rock-salt CdO: theory against experiment

Highest zone-center phonon (calculated without LO-TO splitting): experiment: 262 cm⁻¹ (rocksalt, infrared measurements) | calculated: r²SCAN+D3 274 cm⁻¹; LDA 269 cm⁻¹; r²SCAN+rVV10 275 cm⁻¹; PBE 234.4 cm⁻¹; r2SCAN 264.1 cm⁻¹; PBE0 250 cm⁻¹; HSE06 248.7 cm⁻¹; PBEsol+D3(BJ) 272.7 cm⁻¹; PBE+D3 249 cm⁻¹; PBEsol 255.6 cm⁻¹; HISS 258.5 cm⁻¹; vdW-DF-cx 260 cm⁻¹; RPBE 207 cm⁻¹; PET-OMAD-S (machine-learned potential) 263.3 cm⁻¹
Lattice constant a: experiment: 4.695 Å (298 K) | calculated: revPBE+D3 4.727 Å; PBE0 4.704 Å; PBE 4.783 Å; vdW-DF-cx 4.698 Å; RPBE 4.824 Å; r²SCANh 4.692 Å; BLYP 4.833 Å; HSE06 4.705 Å; PBEsol 4.703 Å; r²SCAN+rVV10 4.687 Å; rev-vdW-DF2 4.744 Å; LDA 4.649 Å; MS2 4.695 Å; r²SCAN+D3(BJ) 4.706 Å
Band gap: experiment: 2.1 eV (optical gap, mostly optical data, may exceed electronic gap); 2.29 eV (optical gap, polycrystal, direct, Burstein-shifted, electron concentration 0.9 to 1.6e20 cm-3, photocurrent quantum yield spectra) | calculated: revPBE+D3(BJ) 0.00 eV; r²SCANh 0.83 eV; LDA (VWN) 0.00 eV; optB88-vdW 0.00 eV; HSE06+D3 0.98 eV; HSE06 0.90 eV; LDA 0.00 eV; HSEsol 0.77 eV; vdW-DF2 0.00 eV; v2-sregTM 0.00 eV; PBE 0.00 eV; r2SCAN 0.10 eV; mBJ 1.42 eV; PBEsol 0.00 eV